formula; space group; theory; remark; formation energy from the elements [eV/atom]; experiment
Ag₂ZnGeS₄; Pc; HSE06; -; -0.50; Ag2ZnGeS4 (phase not stated): formation enthalpy = -448.9 kJ/mol (298.15 K, from equilibrium with GeS, Ge and ZnS, extrapolated from about 500 K, EMF of galvanic cells)
SnGe2Si5; R3m; LDA; doubtful: it includes the strain energy of another functional's geometry; 0.07; -
rock-salt NaBr; Fm-3m; MS2; doubtful: it includes the strain energy of another functional's geometry; -1.73; formation enthalpy = -361.4 kJ/mol (B1, 298 K)
ε-Cu3Sn; Pmmn; PBEsol; -; -0.02; formation enthalpy = -32.8 kJ/mol (orthorhombic Cu3Ti type)
Li₂BaAsP; I4mm; r2SCAN; -; -1.02; -
Cu₂SnSTe₂; Cmc2₁; vdW-DF-cx; doubtful: it includes the strain energy of another functional's geometry; -0.15; -
Ba₂MgCd₃Ge₄; C222; HSE06; -; -0.43; -
CaMgSe2; R3m; r2SCAN; -; -1.79; -
marcasite-type osmium diantimonide; -; LAK; -; -0.03; formation enthalpy = -22.2 kJ/mol (powder, high-temperature direct synthesis calorimetry)
NaCu₂VSe₄; P-42m; r2SCAN+SOC; -; -0.73; -
YAuZnIn; F-43m; r2SCAN+rVV10; -; -0.60; -
KLiB2O4; I-4; SevenNet-0 (machine-learned potential); -; -2.12; -
ScTaN2O; Fmm2; MACE-MPA-0 (machine-learned potential); -; -1.80; -
VZn₅; Cmmm; HSE06; -; 0.00; -
RbCu3TeSe; P3m1; HSE06; -; -0.52; -
Ti₃Cu₄Ga₂; P-62m; PBEsol; -; -0.27; -
Ti₂TaMoNb₂C₆; C2; rMS-RPBEl; -; -0.62; -
CuNbAl2; P4/mmm; OFR2; -; -0.37; -
HfTaV₂Ge₂; P4mm; SG4; -; -0.60; -
SrRuIrSe₆; P312; HSE06; -; -0.56; -
HfZr3Cl8; R3m; SevenNet-0+D3(BJ) (machine-learned potential); -; -1.80; -
bismuth disulfide (BiS₂); P-1; PBEsol+D3(BJ); doubtful: it includes the strain energy of another functional's geometry; -0.36; -
AuVS₂; R-3m; SevenNet-l3i5 (machine-learned potential); -; -0.62; -
AgScMnCl₆; P312; MACE-MPA-0 (machine-learned potential); -; -1.50; -